Calculated properties

At the r²SCAN level, niobium manganese boride (NbMn2B4) [Immm, #71] shows a volume of 9 Å³ per atom.

At the G₀W₀@r²SCAN level, silver zinc gallium sulfide (AgZnGaS3) [Cm, #8] shows a least direct gap by G0W0 from r2SCAN of 2.13 eV and an excess of the least direct gap over the band gap by G0W0 from r2SCAN of 0.04 eV.

At the a calculation of effective masses (r²SCAN on HSE06's structure, without spin-orbit coupling) level, lanthanum magnesium nitride (LaMg3N3) [P63/m, #176] shows a hole mass in the lightest direction of 0.40 mₑ, a hole mass in the heaviest direction of 4.13 mₑ, a holes' distance to the next band at their edge of 0.44 eV, an electrons' least distance to the next band, among the states near their edge of 1.30 eV, a holes' least distance to the next band, among the states near their edge of 0.18 eV and a mean mass of the heavier carrier in r2SCAN of 1.01 mₑ.

According to r²SCAN, Ra2CuHg intermetallic [R3m, #160] has a magnetic moment of 0.0 μB per atom.

According to r²SCAN, NaAsF6 [R-3, #148] has an electronic permittivity of 1.91.

At the r²SCAN+rVV10 level, Li2TeO3 [Cmc21] (remark: without LO-TO splitting) shows a highest zone-center phonon of 741 cm⁻¹.

According to GGA-PBEsol, YPdBe3 [I4mm] has a volume of 14 Å³ per atom.

According to r²SCAN, AlSbI [P-3m1, #164] has a calculated Kane energy of the transition across the least direct gap of 0.00 eV.

According to r²SCAN, TlReO4 [P213] has an electronic permittivity of 3.30 and a lowest optical vibration at Γ of -9 cm⁻¹.

At the r²SCAN with independent particles and G0W0's gap level, Ba3YSb2O9 [Immm, #71] (gap: G0W0, wavelength: 285, thickness: 500) shows a spread of the onset of absorption between polarisations of 0.59 eV, an absorption coefficient at 285 nm of 17.99 per μm, an electronic permittivity by independent particles of 4.08 and a Abbe number of 24.0.

According to HSE, thorium zirconium fluoride (ThZrF8) [P-4, #81] has a calculated band gap of 8.0 eV.

According to r²SCAN, tantalum molybdenum sulfide (TaMoS4) [Cm, #8] has a volume of 20 Å³ per atom.

At the r²SCAN level, calcium nickel boride (CaNi4B) [P6/mmm, #191] shows a share of sunlight that a flat surface absorbs of 40 %, a plasmonic quality −ε1/ε2 at 633 nm of 0.28, a reflectance at 633 nm of 58 %, a transmittance of daylight through a film 10 nm thick of 26 % and a contrast of the reflectance between polarisations at 633 nm of 16 points.

According to r²SCAN, lithium platinum silicide (Li2PtSi) [P63/mmc, #194] has a formation energy of -0.7 eV per atom.

According to r²SCAN+rVV10, wurtzite LiF [P63mc, #186] has a static dielectric constant of 4. Measurements on LiF (Fm-3m) find a static permittivity of 9 (298 K).

According to r²SCAN, zirconium ruthenium antimonide (Zr2Ru3Sb2) [R3m, #160] has a formation energy of -0.7 eV per atom.

At the r²SCAN level, TaVAl6 intermetallic [P4/mmm, #123] shows a root-mean-square Fermi velocity of 2.67 10⁵ m/s.

At the r²SCAN+rVV10 level, LaMgPb intermetallic [I4/mmm, #139] shows a density of 6.97 g/cm³, an energy above competing phases of -46 meV/atom, a cohesive energy of 3.67 eV/atom and a states at Fermi level of 0.48 per eV per atom.

According to r²SCAN, sodium beryllium phosphide (NaBeP) [P63/mmc, #194] has a volume of 17 Å³ per atom.

According to r²SCAN, Ba2PdHg intermetallic [Amm2, #38] has a density of 6.93 g/cm³, a cohesive energy of 2.72 eV/atom and a states at Fermi level of 0.725 per eV per atom.

According to r²SCAN+rVV10, sodium indium tin telluride (NaInSnTe4) [I-4, #82] has a bulk modulus of 18 GPa, a shear modulus of 6 GPa and a Young's modulus of 15 GPa.

According to r²SCAN, Ti2Pd3 intermetallic [Cmcm, #63] has a volume of 15 Å³ per atom. In the lab, it shows a volume of 15.33 Å³/atom (diffraction).

At the Boltzmann equation in PBEsol level, gallium aluminum nitride (GaAl4N5) [P3m1, #156] (temperature: 300) shows a mean lattice thermal conductivity at 300 K by the Boltzmann equation in PBEsol of 124.42 W/(m K).

At the derived from HSE06 and from r²SCAN's bands fitted to HSE06's (with spin-orbit coupling) level, zinc beryllium sulfide (ZnBe2S3) [Cc, #9] shows a calculated band gap with spin-orbit coupling of 4.08 eV.